Cd3AsCl2Br in No. 6, neutral Cl-site vacancy (2-fold site), 28-atom cell, from the pure elements / r²SCAN+D4 (remark: doubtful: it includes the strain energy of another functional's geometry) / formation energy E_f 3.3 eV
Sc2C in P-3m1, (11-20) surface, 6.6 Å film / HSEsol / calculated bandgap 0.0 eV
MgLaAg2 in No. 194 / r2SCAN / a-axis length 4.857 Å / c 9.407 Å
Sr2CaIn2As4(0 1 0) surface in No. 12, 8.5 Å film / HISS (remark: doubtful: it includes the strain energy of another functional's geometry) / surface energy per unit area 0.8 J m-2
Mg2Ge2PSb3 in No. 5 / GLLB-SC (remark: doubtful) / m_e* 0.12 mₑ
Nb3Ir4Zn in No. 123, Rh-for-Ir substitution (next to 4 Ir and 8 Nb), 1 in 16 / PBEsol / DOS within ~0.4 eV of E_F 0.775 states/eV per atom
EuCuSb in No. 194, neutral Sb interstitial, 24-atom cell / HSE06 / degree of spin polarisation around E_F 34.66 % / net spin magnetization integrated over the cell 55.5 μB / largest local magnetic moment (spin contribution) 6.941 μB
Cd2OS(1 1 0) surface in No. 36, 7.0 Å film / r²SCAN+SOC (remark: doubtful: the cells may differ in a second way, such as a distortion that only some of them made, so their differences needn't come from the stated change) / calculated min. direct gap 1.614 eV
hexagonal perovskite Ba5Ta4O15, S-for-O substitution (site 1 of 3), 1 in 15 / HSE06 / calculated widest gap in the density of states around E_F 3.265 eV / calculated E_LUMO − E_HOMO 3.265 eV; vs measured: undoped Ba5Ta4O15 (P-3m1): band gap 3.98 eV (powder, UV-vis diffuse reflectance)
Rh12CoNi3 in P4/mmm / PBEsol+DMFT / maximum long-time d-shell magnetic moment in the paramagnetic phase 1.059 μB / highest instantaneous on-site magnetic moment of the d electrons 1.766 μB
TaNbC in No. 156 / PET-OMAD-S (machine-learned potential) / Hill-averaged shear modulus G_H 89.32 GPa / polycrystalline Young's modulus (Hill) 234.6 GPa / C11 382.1 GPa / C12 109.6 GPa / C13 132.6 GPa / C33 371.1 GPa
NiAl2 in Immm / PBEsol / a-axis length 3.108 Å / b 3.181 Å / c 7.973 Å / ρ_calc 4.747 g/cm³ / mean NN distance 2.527 Å / minimum atomic pair distance r_min 2.513 Å
La2Pd2Cu in No. 12 / TM / DOS within ~0.4 eV of E_F 0.758 states/eV per atom
InAl5P6 in No. 21, neutral P-site vacancy (next to 4 Al), 24-atom cell, from the pure elements / SevenNet-l3i5+D3(BJ) (machine-learned potential) / formation energy E_f 4.3 eV
Hf2S in No. 194, vanadium-for-Hf substitution, 1 in 16 / HSE06 / DOS within ~0.4 eV of E_F 0.247 states/eV per atom / degree of spin polarisation around E_F 4.03 % / net spin magnetization integrated over the cell 2.609 μB / largest local magnetic moment (spin contribution) 2.330 μB
YbMgGe in Pnma, (100) surface, 14.4 Å film / PBEsol / work function Φ 2.4 eV